Crystal; Symmetry; System; Theory; Remark; Highest zone-center phonon frequency [cm-1]; experiment
SiGe; Fm-3m; on the lattice of SiSn; GGA-PBE; without LO-TO splitting; 56; Si0.5Ge0.5 (diamond-type random alloy, Fd-3m): highest zone-centre phonon = 490 cm⁻¹ (film, 300 K, Raman scattering)
γ-triphosphorus pentanitride; -; -; GGA-PBEsol; without LO-TO splitting; 1165; -
KScO2; R-3m; +1.6% biaxial strain in the (0001) plane, other dimensions held; GGA-PBE; without LO-TO splitting; 490; -
lutetium fluoride (LuF3); P-3m1; +2.4% biaxial strain in the (0001) plane, other dimensions held; GGA-PBE; without LO-TO splitting; 424; unstrained LuF3 (Pnma): highest zone-centre phonon = 528 cm⁻¹ (295 K, polarized Raman)